FeCoPtNi in Pmmm, +0.5% strain applied along the [010] axis
functional: GGA-PBEsol
average volume per atom: 11.9 Å^3/atom

NaCdCO$_3$F in P$\bar{6}$m2
functional: BLYP
average volume per atom: 14.1 Å^3/atom

K$_2$PdSe$_2$ in Cmc2$_1$
functional: GGA-PBEsol
average volume per atom: 27.3 Å^3/atom

Cu2CdSnS4 in P1
functional: MACE-MPA-0 (machine-learned potential)
average volume per atom: 22.0 Å^3/atom

CsRbV$_2$N$_4$ in F$\bar{4}$3m, under biaxial strain of -3.6% in the (001) plane
functional: MS-PBEl
average volume per atom: 17.8 Å^3/atom

WReTe$_4$ in Cmm2
functional: r²SCAN+rVV10
average volume per atom: 26.9 Å^3/atom

SrMg$_2$Hg$_2$ in I4/mmm
functional: HSE06 hybrid DFT
average volume per atom: 26.9 Å^3/atom

MgZrAu in P4/nmm
functional: GGA-PBEsol
average volume per atom: 19.8 Å^3/atom

LaCoAuGa2 in P4/nmm
functional: GGA-PBEsol
average volume per atom: 18.4 Å^3/atom

mu-Nb6Co7 in R-3m, +2% uniaxial strain along [0001]
functional: GGA-PBEsol
average volume per atom: 13.3 Å^3/atom

NbNiGe in P4/nmm
functional: r2SCAN meta-GGA
average volume per atom: 14.2 Å^3/atom

HfNi$_4$Zn$_2$Ge in P4/mmm
functional: vdW-DF2
average volume per atom: 14.4 Å^3/atom

Cd6SSe3Te2 in P3m1
functional: r2SCAN meta-GGA
average volume per atom: 24.3 Å^3/atom

SrNiPb$_2$ in Cmcm, under 4.5 GPa
functional: PET-OMAD-S (machine-learned potential)
average volume per atom: 24.2 Å^3/atom

Ce$_2$GeCl$_2$ in P$\bar{3}$m1, under 4 GPa
functional: rev-vdW-DF2
average volume per atom: 25.1 Å^3/atom

C$_2$H$_7$N$_3$O$_2$ in P$\bar{1}$
functional: rVV10
average volume per atom: 7.8 Å^3/atom
observed: volume 7.98 Å³/atom (293 K, diffraction)

MgPbP2 in I-42d, +2.4% uniaxial strain along [001]
functional: GAM
average volume per atom: 27.1 Å^3/atom

GaB$_5$P$_6$ in P3m1, under biaxial strain of -3% in the (10$\bar{1}$0) plane
functional: r2SCAN meta-GGA
average volume per atom: 12.2 Å^3/atom

HfZrV$_2$O$_8$ in P422
functional: PET-OMat-S (machine-learned potential)
average volume per atom: 10.6 Å^3/atom

AgSbS$_{16}$F$_6$ in C2/c, under 1.5 GPa
functional: HSE06+D3(BJ)
average volume per atom: 19.5 Å^3/atom
observed: AgSbS16F6 (C2/c) at ambient pressure: volume 21.92 Å³/atom (diffraction)

C$_2$H$_7$ClN$_4$O$_5$ in P2$_1$/c
functional: DFT-LDA
average volume per atom: 8.6 Å^3/atom

MgTiCdGa in Pmmm
functional: r2SCAN meta-GGA
average volume per atom: 17.8 Å^3/atom

CdZn$_6$Se$_7$ in R3m, under biaxial strain of -0.75% in the (0001) plane
functional: r2SCAN meta-GGA
average volume per atom: 23.3 Å^3/atom

Ta$_3$Nb$_3$W$_4$Mo$_4$ in Amm2, Amm2 configuration, 33% heteroatomic pairs
functional: GGA-PBEsol
average volume per atom: 16.3 Å^3/atom

yttrium diselenide (YSe$_2$) in P4/nmm
functional: r2SCAN meta-GGA
average volume per atom: 22.9 Å^3/atom

alpha-silver antimony sulfide in C2/c
functional: r2SCAN meta-GGA
average volume per atom: 24.2 Å^3/atom
observed: volume 23.17 Å³/atom (diffraction)

YZrPt6 in P4/mmm
functional: MACE-MPA-0 (machine-learned potential)
average volume per atom: 17.2 Å^3/atom

Ca$_2$Ni$_3$Ga in R$\bar{3}$m
functional: SevenNet-l3i5 (machine-learned potential)
average volume per atom: 16.3 Å^3/atom

TiFe$_3$Al$_2$ in P4/mmm
functional: GGA-PBEsol
average volume per atom: 12.0 Å^3/atom

CdAuF5 in P-1, -2.25% biaxial strain in the (001) plane
functional: PET-OMat-S+D3(BJ) (machine-learned potential)
average volume per atom: 16.2 Å^3/atom

C$_6$HCl$_2$N$_3$O$_6$ in C2
functional: rVV10
average volume per atom: 13.3 Å^3/atom

Hf3TiC2S2 in P-3m1, P-3m1 order with 20% unlike pairs
functional: GGA-PBEsol
average volume per atom: 14.0 Å^3/atom